## Pb2TeSe (R-3m)
DFT (LDA) results
theoretical least direct gap: 0.32 eV
observed: PbSe0.5Te0.5 (alloy, Fm-3m): band gap 0.3 eV (300 K, optical gap)

## GaZn4LiO6 (#21), temperature: 300, bands: hse06, carriers: electrons, doping: 19
strained cells' stresses (r2SCAN) results
longitudinal modulus, as AMSET was given it: 191 GPa

## BiTl3Te3 (#161)
r2SCAN+rVV10 results
formation energy: -0.3 eV/atom

## RhAlO3 (#148), temperature: 300, grain: 20
Boltzmann equation in PET-MAD, on a structure that the potential relaxed and DFT didn't results
mean lattice thermal conductivity at 300 K by the Boltzmann equation in a learned potential: 27.05 W/(m K)
lattice thermal conductivity in its best direction at 300 K by the Boltzmann equation in a learned potential: 27.52 W/(m K)
lattice thermal conductivity in its worst direction at 300 K by the Boltzmann equation in a learned potential: 26.11 W/(m K)
ratio of the best direction's lattice thermal conductivity to the worst's at 300 K by the Boltzmann equation in a learned potential: 1.05
mean lattice thermal conductivity with one isotope of each element at 300 K by the Boltzmann equation in a learned potential: 27.06 W/(m K)
mean width of the phonons, as a share of their frequency, at 300 K by the Boltzmann equation in a learned potential: 0.8 %

## Cs2GeF6 (Fm-3m)
HSE06, of the electrons alone, at long wavelengths results
birefringence: 0.000
refractive index: 1.390

## KGaH2 (Cmcm)
DFT (r2SCAN) results
density: 2.56 g/cm³
energy above competing phases: -49 meV/atom
cohesive energy: 2.40 eV/atom

## Rb2TlIBr2 (P-3m1)
DD-RSH-CAM with spin-orbit coupling results
theoretical excess of the least direct gap over the band gap by DD-RSH-CAM: 0.00 eV

## cubic Laves phase Pd2Ca
DFT (r2SCAN) results
phonon-limited resistivity at 300 K: 21 μΩ cm

## Hf2KSbO6 (#160)
DFT (r2SCAN) results
net magnetic moment: 0.0 μB/atom

## ScSrS2 (#166)
DFT (r2SCAN) results
density: 3.75 g/cm³
energy above competing phases: 89 meV/atom
cohesive energy: 5.14 eV/atom
states at Fermi level: 0.45 per eV per atom

## KTeF5 (Pbcm)
DFT (r2SCAN) results
net magnetic moment: 0.0 μB/atom

## AlBa4Si3 (#38)
DFT (r2SCAN) results
energy above competing phases: 24 meV/atom
states at Fermi level: 0.51 per eV per atom